Calculated properties

Compound & Symmetry & Case & Theory & Magnetization M [μB per atom] & measured \\
\hline
cubic Ba$_{2}$NiNbO$_{6}$ (barium nickel niobium oxide) & Fm$\bar{3}$m & - & r²SCAN & 0.10 & - \\
HFeSe2 & P-1 & - & r²SCAN & 0.00 & - \\
orthorhombic intermetallic MnRuPtNi$_{5}$ & Immm & - & GGA-PBEsol & 0.96 & - \\
ilmenite-type manganese metastannate & - & biaxially strained by -1.5% in the (0001) plane & r²SCAN & 0.00 & - \\
TiBiFe2O6 & R3 & - & GGA-PBE & 0.01 & - \\
Cl2 Ni1 O2 Sn1 & - & freestanding sheet, uniaxially strained by -0.75% along a shortest lattice vector & rSCAN & 0.33 & - \\
cubic intermetallic FeCoPd$_{2}$ & Fm$\bar{3}$m & - & PW91 & 1.39 & - \\
orthorhombic TiCoAs (titanium cobalt arsenide) & Pnma & - & GGA-PBE & 0.00 & - \\
TiNi15Al4 & P4/mmm & - & GGA-PBE & 0.13 & - \\
monoclinic VPtTe$_{4}$ (vanadium platinum telluride) & P2/m & biaxially strained by +3% in the (100) plane & LDA (VWN) & 0.27 & - \\
tetragonal intermetallic Ni$_{3}$Ta & I4/mmm & at the lattice parameters of Ni$_{3}$Fe & revPBE & 0.00 & - \\
tetragonal BaSrRu$_{2}$O$_{6}$ (barium strontium ruthenium oxide) & P4/mmm & - & GGA-PBEsol & 0.34 & - \\
hexagonal intermetallic HfMn & P$\bar{6}$m2 & - & LDA & 0.00 & - \\
Sr2RuSnO6 & C2/m & - & r2SCAN+rVV10 & 0.20 & - \\
orthorhombic ZnNi$_{2}$O$_{4}$ (zinc nickel oxide) & Imma & -2.25% [100] uniaxial strain & GGA-PBE & 0.12 & - \\
orthorhombic K$_{4}$MgFe$_{3}$F$_{12}$ (potassium magnesium iron fluoride) & Cmmm & - & r²SCAN & 0.60 & - \\
orthorhombic CoNiF$_{4}$ (cobalt nickel fluoride) & Cmmm & - & mBJ & 0.17 & - \\
tetragonal intermetallic Fe$_{2}$Pt$_{2}$Ni & I4mm & at the lattice parameters of Fe$_{2}$Co$_{2}$Ni & revTPSS & 1.01 & - \\
HgNiAs2O7 & C2/c & - & PBE+U & 0.18 & - \\
Li4FeAl3O8 & R-3m & - & r²SCAN & 0.31 & - \\
D03 Fe$_{3}$Ga & - & - & PW91 & 1.49 & - \\
tetragonal LaMn$_{2}$Si$_{2}$ (lanthanum manganese silicide) & I4/mmm & - & GGA-PBEsol & 0.67 & net moment 0.688 μB/atom (give or take 0.08, the ferromagnetic component of a canted order, at 3 K, by neutron diffraction, on a powder) \\
trigonal Re2 S1 Se2 Te1 & P3m1 & - & rVV10 & 0.07 & - \\
monoclinic TiVO$_{4}$ (titanium vanadium oxide) & P2$_{1}$/c & biaxially strained by -0.5% in the (001) plane & GGA-PBEsol & 0.17 & - \\
orthorhombic GdAg$_{6}$Ge$_{4}$ (gadolinium silver germanide) & Amm2 & - & PBE+U & 0.00 & - \\
cubic perovskite BaRuO3 & Pm-3m & at 8 GPa & GGA-PBE & 0.23 & BaRuO3 (3C cubic perovskite, Pm-3m) at ambient pressure: saturation moment per atom 0.16 μB \\
orthorhombic Sr$_{4}$CrTaO$_{8}$ (strontium chromium tantalum oxide) & Cmmm & - & PBE+U & 0.00 & - \\
trigonal Eu$_{3}$CdNb$_{2}$O$_{9}$ (europium cadmium niobium oxide) & P$\bar{3}$m1 & - & PBE+U & 1.40 & - \\
trigonal lanthanum titanium trioxide (LaTiO$_{3}$) & P3m1 & at the lattice parameters of LaScO$_{3}$ & r²SCAN & 0.20 & unstrained LaTiO3 (phase not stated): saturation moment per atom 0.0014 μB (polycrystal, 4.2 K, weak ferromagnet, approximate value) \\
orthorhombic TiRuO$_{4}$ (titanium ruthenium oxide) & Pmn2$_{1}$ & -2.25% [001] uniaxial strain & GGA-PBEsol & 0.01 & - \\
tetragonal intermetallic PdNi$_{3}$ & P4/mmm & -3.6% [110] uniaxial strain & LDA (VWN) & 0.54 & unstrained Ni0.75Pd0.25 (alloy, Fm-3m): saturation moment per atom 0.59 μB \\
trigonal V$_{3}$Co$_{2}$NiSi$_{3}$ (vanadium cobalt nickel silicide) & P3m1 & - & GGA-PBEsol & 0.00 & - \\